DFT results

Crystal  Symmetry  Theory  Result  experiment
CuO12P3V2  C2, monoclinic  r²SCAN+U  E_f -2.31 eV/atom  -
Al5Ru6Ta  Cmmm, orthorhombic  r²SCAN  volume per atom 13.7 Å3/atom  -
layered LiCoO2  R-3m  r²SCAN+U  pressure coefficient of the band gap dE_g/dP 7.2 meV/GPa; calculated band gap volume deformation potential -1.14 eV; calculated dE_g^dir/d ln V -0.85 eV; K 158 GPa  bulk modulus 149 GPa (powder, high-pressure X-ray diffraction)
AuCeRbTe3  Cmcm, orthorhombic  r²SCAN+rVV10  zz component of the Rb electric-field-gradient tensor in its principal axis system 0.61 ×10²¹ V/m²; Rb quadrupolar asymmetry parameter ηQ 0.76; magnitude of CQ(Rb) 1.98 MHz; highest-frequency Rb NQR line 1.08 MHz  -
GeMgP2  P-4m2, tetragonal  r²SCAN  valence-band separation Ev1 − Ev2 0.00 eV  -
Cs2Pd3S6U  Fmmm, orthorhombic  r²SCAN+rVV10  11 component of the elastic stiffness tensor in Voigt notation 68.5 GPa; 12 component of the elastic stiffness tensor in Voigt notation 17.2 GPa; 13 component of the elastic stiffness tensor in Voigt notation 36.2 GPa; 22 component of the elastic stiffness tensor in Voigt notation 39.4 GPa; 23 component of the elastic stiffness tensor in Voigt notation 19.7 GPa; 33 component of the elastic stiffness tensor in Voigt notation 66.1 GPa  -
B2Fe5Nb2V  P4/mbm, tetragonal  r²SCAN  fractional change in magnetic moment per fractional change in volume 7.23; K 174 GPa  -
Ge2IrLaPd  I-4m2, tetragonal  r²SCAN  E_f -0.81 eV/atom  -
Ge2TeSe  R3m  GW (G₀W₀@HSE06)  calculated lowest direct bandgap 1.59 eV; renormalisation factor Z at the valence-band maximum 0.78; quasiparticle weight at the conduction band minimum 0.79; calculated Eg^SOC 0.43 eV; calculated direct band gap with SOC 1.47 eV  -
AlHf2  P63/mmc, hexagonal  r²SCAN  average imaginary part of the interband relative permittivity (800–2500 nm) 23  -
CrHfO6Ta  P42nm, tetragonal  r²SCAN+U  magnitude of CQ(Hf) 1304 MHz; highest-frequency Hf NQR line 274 MHz; zz component of the Ta electric-field-gradient tensor in its principal axis system -15.2 ×10²¹ V/m²; Ta quadrupolar asymmetry parameter ηQ 0.72; magnitude of CQ(Ta) 1168 MHz; highest-frequency Ta NQR line 236 MHz  -
NSn3Zr5  P63/mcm, hexagonal  r²SCAN  L* value 74; CIELAB a* 0.00; CIE b* 0.00; metric chroma C*ab 0.00  -
MgNi4Ta  F-43m, cubic  r²SCAN  Bader volume averaged over Mg sites 5.1 Å^3; Bader volume averaged over Ta sites 16.1 Å^3; Bader volume averaged over Ni sites 13.4 Å^3  -
PtSbY2  Amm2, orthorhombic  r²SCAN+rVV10  calculated Eg^SOC 0.00 eV  -
C18H36B20Cu2  P-1, triclinic  r²SCAN+rVV10 shifted to the HSE06 gap  E_onset (direct absorption, α = 1/μm) 4.40 eV; calculated absorption edge offset above Eg 0.08 eV; E_onset (direct absorption, α = 10/μm) 4.44 eV; direct absorption coefficient at 589 nm 0.00 per μm; ideal PCE at 0.5 μm absorber thickness (direct transitions only) 0.0 %  -
Ge2Ni4Sr  I4/mcm, tetragonal  r²SCAN  volume per atom 14.7 Å3/atom  -